{"compound": "Na3PS4", "space_group": "I-43m", "system": "(001) surface, 17.3 Å film", "observed": "bulk Na3PS4 (P-421c): band gap 4.05 eV (powder, UV-vis diffuse reflectance)", "method": "PBE0@PBE", "computed lowest direct band-gap energy E_dir [eV]": 4.241}
{"compound": "corundum-type indium oxide", "space_group": "R-3c", "system": "(0001) surface, 7.4 Å slab", "observed": "bulk In2O3 (cubic, Ia-3): band gap 2.8 eV", "method": "DFT (PBEsol)", "computed lowest direct band-gap energy E_dir [eV]": 1.479}
{"compound": "InGaAsBi", "space_group": "R3m", "system": "(11-20) surface, 4.4 Å slab", "method": "HSE06+D4", "computed lowest direct band-gap energy E_dir [eV]": 1.958}
{"compound": "ordered W0.5Mo0.5O3", "space_group": "Pm", "system": "ultrathin sheet, layer count 1", "method": "HSE06@PBE", "computed lowest direct band-gap energy E_dir [eV]": 3.708}
{"compound": "Cd4As2S", "space_group": "P3m1", "system": "(11-20) surface, 11.1 Å slab", "method": "DFT (PBE)", "computed lowest direct band-gap energy E_dir [eV]": 0.637}
{"compound": "MgKSb", "space_group": "P63mc", "system": "(10-10) surface, 4.2 Å slab", "method": "PBE0@PBE", "computed lowest direct band-gap energy E_dir [eV]": 2.808}
{"compound": "ordered Si0.5Ge0.5", "space_group": "R-3m", "method": "HSE06@PBE", "computed lowest direct band-gap energy E_dir [eV]": 1.521}
{"compound": "HfSiO4 (hafnium silicate)", "space_group": "P-421m", "system": "(100) surface, 9.0 Å slab", "method": "DFT (PBE)", "computed lowest direct band-gap energy E_dir [eV]": 4.786}
{"compound": "rock-salt cesium chloride", "space_group": "Fm-3m", "system": "(001) surface, 10.6 Å slab", "observed": "bulk CsCl (CsCl type, Pm-3m): band gap 8.3 eV (mostly low-temperature values)", "method": "HSE06 hybrid DFT", "computed lowest direct band-gap energy E_dir [eV]": 5.749}
{"compound": "diaspore (HAlO2)", "space_group": "Pnma", "system": "(010) surface, 5.7 Å slab", "method": "PBE0@PBE", "computed lowest direct band-gap energy E_dir [eV]": 6.968}
{"compound": "SnPbSe2", "space_group": "P4/nmm", "method": "PBE0@PBE", "remark": "doubtful: the step to a band edge, which was taken from another method's bands, may not hold here", "computed lowest direct band-gap energy E_dir [eV]": 0.495}
{"compound": "wurtzite indium antimonide", "observed": "InSb (ZnS type, F-43m): band gap 0.17 eV (298 K)", "method": "r2SCAN+D3(BJ)", "remark": "doubtful: the gap is so narrow that the bands may be crossed or inverted", "computed lowest direct band-gap energy E_dir [eV]": 0.145}
{"compound": "delafossite copper indium oxide", "method": "HSE06 hybrid DFT", "computed lowest direct band-gap energy E_dir [eV]": 2.416}
{"compound": "Mo3S5Se", "space_group": "Cm", "method": "PBE+D3(BJ)", "computed lowest direct band-gap energy E_dir [eV]": 1.366}
{"compound": "Ti2Pt2GeSi", "space_group": "R3m", "system": "(11-20) surface, 10.4 Å film", "method": "DFT (PBEsol)", "remark": "doubtful: the gap is so narrow that the bands may be crossed or inverted", "computed lowest direct band-gap energy E_dir [eV]": 0.138}
{"compound": "α-hafnium nitride bromide", "method": "HSE06@PBE", "computed lowest direct band-gap energy E_dir [eV]": 3.338}
{"compound": "ordered ZnSe0.8Te0.2", "space_group": "I-4m2", "system": "(100) surface, 8.1 Å slab", "method": "HSEsol", "computed lowest direct band-gap energy E_dir [eV]": 2.536}
{"compound": "ordered CdS0.8Se0.2", "space_group": "R3m", "system": "(11-20) surface, 4.2 Å slab", "method": "DFT (PBE)", "computed lowest direct band-gap energy E_dir [eV]": 2.056}
{"compound": "Ta2O5 (tantalum pentoxide)", "space_group": "Cmmm", "system": "(110) surface, 11.0 Å slab", "observed": "bulk Ta2O5 (Amm2): band gap 4.0 eV (powder, diffuse reflectance)", "method": "PBE0@PBE", "computed lowest direct band-gap energy E_dir [eV]": 5.535}
{"compound": "ordered In0.25Ga0.75Se", "space_group": "Cm", "system": "ultrathin sheet, 2-layer", "method": "DFT-LDA", "computed lowest direct band-gap energy E_dir [eV]": 1.233}
{"compound": "ordered SnS1.5Se0.5", "space_group": "Imm2", "system": "(110) surface, 15.7 Å slab", "method": "HSE06@PBE", "computed lowest direct band-gap energy E_dir [eV]": 1.349}
{"compound": "diamond cubic silicon", "space_group": "Fd-3m", "system": "(110) surface, 3.9 Å slab, dangling bonds saturated with H", "observed": "bulk Si (diamond structure, Fd-3m): smallest direct gap 3.35 eV (at Gamma point)", "method": "DFT (PBEsol)", "computed lowest direct band-gap energy E_dir [eV]": 2.051}
{"compound": "monoclinic zinc tungstate", "system": "(001) surface, 10.0 Å slab", "method": "HSE06@PBE", "computed lowest direct band-gap energy E_dir [eV]": 5.252}
{"compound": "AlInO3", "space_group": "R3m", "system": "(11-20) surface, 9.7 Å slab", "method": "DFT-LDA", "computed lowest direct band-gap energy E_dir [eV]": 1.320}